Computed values

With r2SCAN+SOC, we obtain for AgZn5 (P-62m) a cell volume per atom of 14 A^3/atom.
With GFN1-xTB (tight binding), we obtain for Si2Ge3C (Imm2) (at a pressure of 20 GPa) a cell volume per atom of 17 A^3/atom.
With PET-MAD-S 1.6 (machine-learned potential), we obtain for MoAlC (P4/nmm) a cell volume per atom of 12 A^3/atom.
Calculations on chalcopyrite cadmium germanium diarsenide with DFT-LDA yield a cell volume per atom of 25 A^3/atom.
With GGA-PBEsol, we obtain for CGe (I212121) a cell volume per atom of 12 A^3/atom.
Calculations on SrAu2GaSn (I-4m2) with r2SCAN+SOC yield a cell volume per atom of 23 A^3/atom.
With HSE06 hybrid DFT, we obtain for MgCN2 (R-3m) a cell volume per atom of 11 A^3/atom.
With GGA-PBEsol, we obtain for Sn5Ge4Si (R3m) a cell volume per atom of 28 A^3/atom.
Calculations on Hg4SSeTe2 (P-42m) with PBEsol+D3 yield a cell volume per atom of 30 A^3/atom.
With PET-MAD-S 1.6 (machine-learned potential), we obtain for Al2SnGeSe3S (Cm) a cell volume per atom of 24 A^3/atom.
Calculations on Y2Sc3N5 (R3m) with MACE-MPA-0 (machine-learned potential) yield a cell volume per atom of 16 A^3/atom.
Calculations on KBeSb (P-6m2) with r2SCAN meta-GGA yield a cell volume per atom of 28 A^3/atom.
In experiments on CuInSe2 (I-42d), the volume is 24.29 Å³/atom (diffraction). Calculations on CuInSe2 (copper indium selenide) (P3m1) with DFT-LDA yield a cell volume per atom of 24 A^3/atom.
With PET-MAD-S 1.6+D3(BJ) (machine-learned potential), we obtain for In3Al2Sb5 (Imm2) a cell volume per atom of 32 A^3/atom.
In the lab, Ca2BN2H (Pnma) shows a volume of 14.04 Å³/atom (diffraction). With r2SCAN meta-GGA, we obtain for Ca2BN2H (R-3m) a cell volume per atom of 16 A^3/atom.
Calculations on AuPd (Pmmn) with LAK yield a cell volume per atom of 18 A^3/atom.
With r2SCAN meta-GGA, we obtain for Zr2TiNbN4 (P3m1) a cell volume per atom of 11 A^3/atom.
With SevenNet-0 (machine-learned potential), we obtain for Hf5Ni3 (P4/mmm) a cell volume per atom of 18 A^3/atom.
Calculations on LiMg2AlO4 (I-42m) with MACE-MPA-0 (machine-learned potential) yield a cell volume per atom of 11 A^3/atom.
Calculations on GaO (gallium(II) oxide) (Immm) (+1.5% isotropic strain within the (001) plane) with PET-OMat-S (machine-learned potential) yield a cell volume per atom of 14 A^3/atom.
With PET-OMat-S (machine-learned potential), we obtain for full-Heusler HfPd2Sn a cell volume per atom of 18 A^3/atom.
With M06-SX, we obtain for SiGe (P-6m2) (at a pressure of 1.5 GPa) a cell volume per atom of 21 A^3/atom.
Calculations on W3Mo5 (C2) with HSEsol yield a cell volume per atom of 15 A^3/atom.
With r2SCAN meta-GGA, we obtain for ScHfSnN (P-3m1) a cell volume per atom of 17 A^3/atom.